Calculated properties

We ran r2SCAN meta-GGA on rhombohedral Be$_2$BO$_3$F (space group No. 167) and found that its calculated energy band gap is 6.88 eV. When trigonal HgB$_2$C$_8$N$_8$ (space group No. 164) is calculated with r²SCAN+rVV10, the net magnetic moment μ is 0.00 Bohr magnetons per atom. We ran DFT (PBE) on orthorhombic IrDySb (space group No. 62) and found that its theoretical density is 12.30 g cm⁻³, its signed distance to the hull of all other phases (positive above) is -25 meV atom⁻¹ and its total DOS at the Fermi energy is 0.50 per eV per atom. When Mn5O8 (space group C2/m) is calculated with r²SCAN+rVV10, the atomic volume is 10.2 A^3/atom. Measurements on it find a volume of 10.42 Å³/atom (diffraction). We ran HSE06 hybrid DFT on monoclinic CdLiI$_3$ (space group No. 6) and found that its calculated energy band gap is 3.19 eV. We ran r²SCAN+rVV10 on orthorhombic HfPbCl$_6$ (space group No. 38) and found that its heat of formation is -1.76 eV/atom. When cubic BiNa$_2$Cs (space group No. 225) is calculated with HSE06 hybrid DFT, the calculated energy band gap is 0.63 eV. When monoclinic Hg$_2$AsCl$_2$ (space group No. 12) is calculated with r²SCAN+rVV10, the theoretical density is 7.18 g cm⁻³, the signed distance to the hull of all other phases (positive above) is -5 meV atom⁻¹ and the cohesive energy (E$_{coh}$) is 2.03 eV/atom. When Na4MnCl5 (space group Cmcm) is calculated with r²SCAN+U+rVV10, the net magnetic moment μ is 0.00 Bohr magnetons per atom. When K$_{2}$S$_{3}$Ti (space group No. 63) is calculated with r2SCAN meta-GGA, the atomic volume is 26.6 A^3/atom. When chalcopyrite lithium selenoindate is calculated with HSEsol, the calculated energy band gap is 2.56 eV. As measured, LiInSe2 (Pna21) has a band gap of 2.83 eV (300 K, UV-vis-NIR transmission). When double perovskite NbLa$_2$LiO$_6$ is calculated with HSE06 hybrid DFT, the heat of formation is -3.16 eV/atom. When hexagonal Cr$_2$RbSbTe$_2$ (space group No. 187) is calculated with r²SCAN with spin-orbit coupling in second variation, the r2SCAN orbital moment on the atom with the largest magnetic moment is 0.012 Bohr magnetons. When orthorhombic Zn$_5$Ba$_3$Li (space group No. 43) is calculated with r2SCAN meta-GGA, the net magnetic moment μ is 0.00 Bohr magnetons per atom. We ran DFT (PBE) on trigonal ScBaNaBr$_6$ (space group No. 163) and found that its atomic volume is 35.7 A^3/atom. We ran DFT (PBE) on orthorhombic Fe$_2$Sc$_3$Si$_3$ (space group No. 63) and found that its theoretical density is 4.36 g cm⁻³, its cohesive energy (E$_{coh}$) is 5.24 eV/atom and its total DOS at the Fermi energy is 0.48 per eV per atom. We ran HSE06 hybrid DFT on K2PtSe2 (space group Immm) and found that its calculated lowest direct bandgap is 2.63 eV. We ran G0W0@r²SCAN on monoclinic MgY$_2$GeO$_6$ (space group No. 14) and found that its calculated difference between the direct and fundamental G0W0 band gaps without excitonic effects is 0.00 eV. We ran DFT (PBE) on rhombohedral Ni$_3$Ti (space group No. 166) and found that its calculated energy band gap is 0.00 eV. We ran r²SCAN+rVV10 on tetragonal BeMg$_2$As$_2$ (space group No. 122) and found that its heat of formation is -0.53 eV/atom. We ran r²SCAN+rVV10 on Pb2(BO3)Br (space group P321) and found that its theoretical density is 6.46 g cm⁻³, its signed distance to the hull of all other phases (positive above) is -4 meV atom⁻¹ and its cohesive energy (E$_{coh}$) is 5.01 eV/atom. When orthorhombic FeCs$_4$S$_2$I$_2$ (space group No. 71) is calculated with r2SCAN meta-GGA, the calculated lowest direct bandgap is 1.92 eV. When tetragonal WZrSi (space group No. 139) is calculated with DFT (PBE), the net magnetic moment μ is 0.00 Bohr magnetons per atom. We ran r2SCAN meta-GGA on monoclinic CoMnGe$_2$ (space group No. 4) and found that its atomic volume is 13.0 A^3/atom.